Computed values

Crystal & Space group & Case & Method & Remark & Result & lab value \\
\hline
monoclinic Ta$_5$CrC$_6$ & C2/m & - & GGA-PBEsol & - & V/N 10.7 Å^3/atom & - \\
hexagonal stannic oxide (SnO$_2$) & P6$_2$22 & - & r²SCAN & - & calculated band-gap energy 2.61 eV & SnO2 (rutile, P42/mnm): band gap 3.8 eV (powder, UV-vis-NIR diffuse reflectance) \\
monoclinic Bi$_3$Se$_4$Br & C2/m & -0.8% uniaxial strain parallel to [010] & GFN1-xTB (tight binding) & - & E$_{strain}$ 0.326 meV/atom; stress along the uniaxial loading direction (positive for tension) -0.527 GPa & - \\
tetragonal ordered YSc$_{0.5}$In$_{0.5}$N$_2$ & I$\bar{4}$m2 & +1.5% (001) biaxial strain & PW91 & doubtful & hole conductivity effective mass (directional harmonic mean) 0.380 m0 & - \\